First-principles data

formula & space group & system & functional & remark & calculated band gap E$_{g}$ [eV] & experimental value \\
\hline
SiP & P63/mmc & - & rev-vdW-DF2 & - & 0.00 & SiP (Cmc21): band gap 1.71 eV \\
TiGa$_{2}$MgO$_{6}$ & R3, #146 & - & HSE06 & - & 5.15 & - \\
ordered Ba$_{0.25}$Sr$_{0.75}$IBr & Pm, #6 & - & r2SCANh & - & 4.65 & - \\
Nb10SnPb & C2/m & -0.75% uniaxial strain along [100] & HSEsol & - & 0.00 & - \\
SnHgAg$_{2}$STe$_{3}$ & Cm, #8 & - & r2SCAN & doubtful: the gap is so narrow that the bands may be crossed or inverted & 0.12 & - \\
MoSTe & R3m, #160 & +1% biaxial strain in the (0001) plane & PBEsol+DMFT & - & 0.49 & - \\
ordered Ba$_{0.5}$Sr$_{0.5}$S$_{0.5}$Te$_{0.5}$ & R3m, #160 & - & rSCAN & - & 1.93 & - \\
ZnTe & I4/m, #87 & - & RS-DDH+SOC & - & 2.01 & ZnTe (cubic, F-43m): band gap 2.26 eV (300 K) \\